Calculated properties

Formula	Symmetry	Case	Theory	Cell volume per atom [Å³ per atom]	experiment
GeF2	#62	+3% biaxial strain in the (010) plane	DFT (LDA)	14.8	unstrained GeF2 (P212121): volume = 16.73 Å³/atom (diffraction)
LiTaS3	R3c	-	DFT-PBEsol	18.6	-
mohite (Cu2SnS3)	-	+2% biaxial strain in the (001) plane	DFT-r2SCAN	20.5	unstrained Cu2SnS3 (Cc): volume = 20.06 Å³/atom (293 K, diffraction)
ScYGa2N4	#160	-	DFT-PBE	11.4	-
Na2PbSn	#194	-	DFT-r2SCAN	30.8	-
Y2V2O3S3	#115	-	CHGNet 0.3.0 (machine-learned potential)	17.9	-
CuSbCl2I2	#156	at 1 GPa	DFT (LDA)	25.6	-
Ge2Sc2Te5	#164	-1% biaxial strain in the (0001) plane	rev-vdW-DF2	28.2	-
δ′-NbN	P63/mmc	at 5 GPa	DFT-PBEsol	10.2	NbN (P63/mmc) at ambient pressure: volume = 10.55 Å³/atom (diffraction)
ordered Hf0.4Zr0.6O2	#139	+2.4% biaxial strain in the (001) plane	DFT-PBEsol	11.1	-
spinel MgCo2O4	-	started as Fd-3m	MACE-MPA-0 (machine-learned potential)	10.0	-
fcc Co	-	-	DFT-PBEsol	10.4	volume = 11.13 Å³/atom (291 K, diffraction)